1. BaSr2Ti2SnO9 in P3m1, +2% biaxial strain in the (11-20) plane: DFT-PBE cell volume per atom 13 A^3/atom
2. baddeleyite-type TiO2: revPBE cell volume per atom 10 A^3/atom; vs observed: volume = 8.68 Å³/atom (diffraction)
3. PdCd3 in #221: PW91 cell volume per atom 19 A^3/atom
4. RbKCd2F6 in #225: DFT-PBEsol cell volume per atom 17 A^3/atom
5. GaAl4 in #139: MACE-MPA-0 (machine-learned potential) cell volume per atom 17 A^3/atom
6. HgZnS2 in #186: PET-MAD-S 1.6 (machine-learned potential) cell volume per atom 23 A^3/atom
7. Al3GaS6 in #146: MACE-MPA-0 (machine-learned potential) cell volume per atom 18 A^3/atom
8. 2H-SiC in P63mc, +1.5% biaxial strain in the (0001) plane: DFT-r2SCAN cell volume per atom 11 A^3/atom; vs observed: unstrained SiC (P63mc): volume = 10.34 Å³/atom (diffraction)
9. rock-salt NbC in Fm-3m: rSCAN cell volume per atom 11 A^3/atom; vs observed: volume = 11.16 Å³/atom (diffraction)
10. Sb2Se2Te in R-3m: PBE+D3(BJ) cell volume per atom 28 A^3/atom; vs observed: Sb2Se2Te (R3m): volume = 28.79 Å³/atom (diffraction)
11. sinoite (Si2N2O), -3% biaxial strain in the (010) plane: DFT-PBEsol cell volume per atom 11 A^3/atom; vs observed: unstrained Si2N2O (Cmc21): volume = 11.82 Å³/atom (diffraction)
12. rhombohedral V2O3, -2% uniaxial strain along [1-100]: DFT-PBE cell volume per atom 10 A^3/atom; vs observed: unstrained V2O3 (R-3c): volume = 9.88 Å³/atom (diffraction)
13. Pt3Ta2Se8 in #55, -3% biaxial strain in the (001) plane: SevenNet-0+D3(BJ) (machine-learned potential) cell volume per atom 20 A^3/atom
14. Mn2HgSn in #47: MACE-MPA-0 (machine-learned potential) cell volume per atom 18 A^3/atom
15. GaBiO4 in #152, -1.5% biaxial strain in the (0001) plane: SevenNet-l3i5+D3(BJ) (machine-learned potential) cell volume per atom 15 A^3/atom
16. Ti2NbN3 in #71: vdW-DF-cx cell volume per atom 10 A^3/atom
17. LuTbCr4 in #216: DFT-PBEsol cell volume per atom 15 A^3/atom
18. c-HfO2: DFT-PBE cell volume per atom 11 A^3/atom; vs observed: volume = 11.15 Å³/atom (diffraction)
19. MoTaS4 in #187: rev-vdW-DF2 cell volume per atom 19 A^3/atom
20. Ba2TiTaO6 in P4/mmm, +2.4% uniaxial strain along [001]: PET-OMat-S (machine-learned potential) cell volume per atom 14 A^3/atom
21. Hf3Ge2 in P4/mbm, -2% biaxial strain in the (110) plane: DFT-PBEsol cell volume per atom 18 A^3/atom
22. Hf2ZrGeO8 in #25: MACE-MPA-0 (machine-learned potential) cell volume per atom 11 A^3/atom
23. TaRhCo2 in #123, +0.75% biaxial strain in the (100) plane: DFT-PBEsol cell volume per atom 13 A^3/atom
24. Nb4CP3 in #156: DFT-r2SCAN cell volume per atom 15 A^3/atom